Computed values

According to GW (G0W0 from r²SCAN), Ca2 I3 Sn1 [P3m1] (start: r²SCAN) has a theoretical E_g of 1.7 eV. According to r2SCAN meta-GGA, B3 Cu1 Nb5 [Cmcm] has a ρ_calc of 7.96 g/cc, an energy relative to the most stable decomposition products of 55 meV atom⁻¹, an E_coh per atom of 6.61 eV atom⁻¹ and a density of states at the Fermi level of 0.33 per eV per atom. According to r²SCAN+U, F12 Fe1 Mn3 V2 [P1̄] has a maximum on-site magnetic moment of 4.24 μB, a μ_0M_s of 0.05 T and an E(lowest non-FM order) − E(FM) of -15 meV per magnetic atom. According to r²SCAN+rVV10, hexagonal tricopper phosphide(112̄0) has a WF of 4.2 eV. In the lab, Cu3P (P63cm) shows a work function of 5.2 eV (photoelectron yield spectroscopy). At the PBEsol+DMFT at 600 K level, MgFeV4O12 [P2/m] (double counting: following, bands: pbesol, kelvin: 600) shows a minimum of the magnetic-ion character at the VBM and at the CBM (DMFT, 0 if gapless or if the gap is set by a wide band) of 4 %. According to r2SCAN meta-GGA, monoclinic hafnium(IV) oxide [P2₁/c] has a ρ_calc of 10.10 g/cc, an energy relative to the most stable decomposition products of -389 meV atom⁻¹ and an E_coh per atom of 7.82 eV atom⁻¹. Experimentally, it has a density of 10.108 g/cm³ (monoclinic, baddeleyite type, 298 K, X-ray density) and a cohesive energy of 7.6959 eV per atom (monoclinic, 0 K). At the r2SCAN meta-GGA level, O5 Sn3 V1 [P2₁/c] shows a heat of formation of -1.8 eV atom⁻¹. According to r2SCAN meta-GGA, Ca3TiN3 [Cmcm] has a maximum on-site magnetic moment of 0.28 μB, a μ_0M_s of 0.00 T and an E(lowest non-FM order) − E(FM) of -76 meV per magnetic atom. According to r²SCAN+U, TiTcO4 [I41md] (elements: metals) has a lowest antisite pair formation energy of -0.01 eV. At the r2SCAN meta-GGA level, Ba2 Mo1 Nb1 O6 [Fm3̄m] shows a volume of 14 A^3/atom. According to HSE06 hybrid DFT, VO [Pbcm] has a heat of formation of -2.5 eV atom⁻¹. Measurements on VO (face-centred cubic, Fm-3m) find a formation enthalpy of -431.8 kJ/mol (298 K). According to r2SCAN meta-GGA, Na15CaIn4O9F11 [Pm] has a volume of 12 A^3/atom.